DFT results

crystal  symmetry  case  theory  remark  result  measured
Cd3Cs2Te4  No. 72  geometry optimized at the r²SCAN+rVV10 level  LC-ωPBE  -  calculated band gap 6.87 eV  band gap = 2.45 eV (direct)
corundum-type Nb2Mg4O9  -  -  r2SCANh  -  heat of formation -3.02 eV atom⁻¹  formation enthalpy = -4424 kJ/mol, or -3.057 eV/atom (powder, DSC heat of reaction of MgO with Nb2O5)
γ-dinickel orthosilicate  -  -  r2SCAN+U  -  K_0 224 GPa  bulk modulus = 216 GPa (γ (spinel), adiabatic, ultrasonic)
SrIn2As2  P63/mmc  -  revPBE+D3  -  K_0 48 GPa  -
TiAl3-type Pd3Ta  -  -  r2SCAN+D4  -  heat of formation -0.49 eV atom⁻¹  formation enthalpy = -144.4 kJ/mol (direct synthesis calorimetry at 1473 K)
calcium zinc oxysulfide  No. 186  -  revPBE+D3  -  volume per atom 17.0 Å³/atom  -
wurtzite AlN  P63mc  -  vdW-DF2  -  isotropic modulus of rigidity 130 GPa; orientation-averaged Young's modulus 315 GPa; polycrystalline Poisson's ratio ν 0.211; elastic tensor component C11 374 GPa; elastic tensor component C12 108 GPa; elastic tensor component C13 74.8 GPa  shear modulus = 128 GPa (isotropic average), Young's modulus = 320 GPa (295 K, ultrasonic pulse-echo overlap), Poisson's ratio = 0.25 (ceramic, hot-pressed), C11 = 410 GPa, C12 = 140 GPa (hexagonal, single crystal, extracted by fitting measured SAW data, surface acoustic wave velocities), C13 = 101 GPa (wurtzite)
cotunnite-type strontium dihydride  -  -  vdW-DF3-opt2  -  heat of formation -0.65 eV atom⁻¹  formation enthalpy = -177 kJ/mol, or -0.6115 eV/atom
KI  Fm-3m  -  r2SCAN+rVV10  of the electrons alone, at long wavelengths  RI 1.67; birefringence 0.000  refractive index = 1.7184 (cubic, at 405 nm)
dhcp lanthanum metal  No. 194  -  AM05  -  elastic tensor component C33 57.7 GPa; elastic tensor component C44 15.9 GPa; elastic tensor component C66 17.5 GPa  -
rock salt potassium fluoride  -  -  r2SCAN+D3  -  isotropic modulus of rigidity 18.7 GPa; orientation-averaged Young's modulus 48.2 GPa; polycrystalline Poisson's ratio ν 0.286; elastic tensor component C11 84.4 GPa; elastic tensor component C12 14.1 GPa; elastic tensor component C13 14.1 GPa  shear modulus = 16 GPa, Young's modulus = 41 GPa, Poisson's ratio = 0.274 (298 K), C11 = 65.6 GPa (single crystal, 300 K), C12 = 14.6 GPa (NaCl structure, single crystal, 298 K, adiabatic, ultrasonic)
austenitic GaMnNi2  -  -  r2SCAN meta-GGA  -  net magnetization 1.19 μB/atom  saturation moment per atom = 1.05 μB